DFT results

Q: What does PET-OMat-S (machine-learned potential) give for Zr2CN (P4/mmm, no. 123)?
A: The average volume per atom is 12.6 Å^3/atom.

Q: What does PBE give for the gallium aluminum antimonide Ga5AlSb6 (Cm, no. 8)?
A: The unit-cell parameter a is 22.82 Å, the lattice parameter b is 4.405 Å, the length of lattice vector c is 7.610 Å, the ρ is 5.091 g/cc, the mean NN distance is 2.691 Å and the cell angle beta (conventional cell) is 109.4 °.

Q: What does PET-OMat-S (machine-learned potential) give for SrPbNiWO6 (F-43m)?
A: The bulk elastic modulus is 138 GPa.

Task: estimate the r²SCAN+D3(BJ) result for a neutral vacant Te site (site 1 of 3) in ordered Bi2Se1.5Te1.5 (Cm, no. 8) (30-atom cell, from the pure elements).
Answer: formation enthalpy 1.80 eV

Task: estimate the r²SCAN result for C substituting for N (next to 6 In) in ScInAlN3 (P-3m1) (1 in 24).
Answer: unit-cell parameter a 3.120 Å, length of lattice vector c 15.42 Å, average nearest-neighbor distance at the 6-coordinate dopant site 2.289 Å and atomic volume change ΔΩ/Ω0 0.424 %

Task: estimate the PBEsol result for the ordered Mg0.6Zn0.4O (110) surface (I4/mmm, no. 139) (6.4 Å film).
Answer: γ_surf 0.90 J m-2

Q: What does LDA give for a neutral Zn vacancy (3-fold site) in Zn2NCl (P3m1) (under +2% of biaxial strain in the (0001) plane (on the ordered crystal's own axes), 36-atom cell)?
A: The total spin magnetic moment of the cell is 1.996 Bohr magnetons and the maximum atom-resolved spin moment is 0.518 Bohr magnetons.

Task: estimate the PBE result for the (100) surface of TiNbSi2 (Immm) (3.6 Å film).
Answer: mean NN distance 2.545 Å, geometric slab thickness excluding atomic radii 1.927 Å and shortest nearest-neighbor distance 2.536 Å

Q: What does PBEsol give for the neodymium sulfide NdS (Fm-3m, no. 225)?
A: The density of states within about 0.4 eV of the Fermi energy is 2.992 states/eV per atom, the spin polarization ratio near the Fermi energy is 89.99 % and the maximum atom-resolved spin moment is 3.308 Bohr magnetons.

Q: What does LDA give for PtNi3 (C2/c)?
A: The density of states within about 0.2 eV of the Fermi energy is 1.706 states/eV per atom, the spin polarization ratio near the Fermi energy is -71.84 % and the maximum atom-resolved spin moment is 0.671 Bohr magnetons.

Task: estimate the PBEsol result for a film with its surfaces parallel to the (110) planes of indium arsenide InAs (about 11 Å thick).
Answer: calculated direct band gap 0.641 eV

Task: estimate the PBE+D3(BJ) result for ordered Cs0.5Rb0.5Br (P4/mmm, no. 123).
Answer: average volume per atom 37.2 Å^3/atom

Q: What does HSE03 give for the In2AlAsSb2 (11-20) surface (P3m1, no. 156) (9.0 Å film)?
A: The calculated electronic band gap is 1.28 eV.

Q: What does PBE give for the molybdenum iron germanide Mo3Fe3Ge2 (Pmmm, no. 47)?
A: The average volume per atom is 13.9 Å^3/atom.

Q: What does AM05 give for ordered PdGe0.5Si0.5 (Pmc2_1, no. 26) (remark: doubtful: it includes the strain energy of another functional's geometry)?
A: The ΔEf is -0.55 eV per atom.

Task: estimate the PBEsol result for the InGaPSb (11-20) surface (R3m, no. 160) (4.2 Å film).
Answer: γ_surf 0.32 J m-2

Task: estimate the PBEsol result for a Si-for-Al substitution in C11b Cr2Al (20% Si).
Answer: unit-cell parameter a 2.918 Å, length of lattice vector c 8.464 Å, average nearest-neighbor distance at the 14-coordinate dopant site 2.677 Å and atomic volume change ΔΩ/Ω0 -1.887 %

Q: What does PBEsol give for a (100)-oriented surface of platinum nickel germanide PtNiGe2 (Pmn2_1, no. 31) (3.6 Å film)?
A: The density of states within about 0.4 eV of the Fermi energy is 0.479 states/eV per atom.

Task: estimate the PBEsol+D3(BJ) result for a (010)-oriented surface of calcium magnesium silicide CaMgSi (Pnma, no. 62) (11.0 Å film) (remark: doubtful: the gap is so narrow that the bands may be crossed or inverted).
Answer: calculated direct band gap 0.243 eV
In the lab, bulk CaMgSi (Pnma) shows a band gap of 0.26 eV (photoemission).

Task: estimate the MACE-MPA-0 (machine-learned potential) result for Sc3Ga5BAl3N12 (P31m, no. 157).
Answer: G_VRH 54.96 GPa, Young's modulus (Voigt–Reuss–Hill average) 147.6 GPa, highest Γ-point phonon frequency of the simulation cell 745.8 cm⁻¹, alloy formation enthalpy from the P3m1 parent compounds ScGa2AlN4 and ScB2AlN4 -0.299 meV/atom, Poisson's ratio νH in the Hill approximation 0.342 and longitudinal acoustic velocity (polycrystalline average) 7.154 km/s

Task: estimate the PBEsol result for Co4HfZrSi3Ge (Amm2, no. 38).
Answer: ρ 8.210 g/cc, mean NN distance 2.350 Å, unit-cell parameter a 5.264 Å, lattice parameter b 5.263 Å, length of lattice vector c 9.671 Å and average distance d_avg from Si to the 5 nearest atoms 2.247 Å

Q: What does r²SCAN give for an In-for-Mg substitution in CaMg2Bi2 intermetallic (P-3m1, no. 164) (1 in 12)?
A: The energy of substitution is 1.42 eV.

Task: estimate the LDA result for a 2D sheet of ordered Sb2Se1.5Te1.5 (Cm, no. 8) (1 layer).
Answer: cleavage energy Ecl 0.27 J m-2

Task: estimate the HSE06@PBE result for a (11-20)-oriented surface of cesium oxide Cs2O (R-3m, no. 166) (4.3 Å film).
Answer: ionization potential (IP) 3.15 eV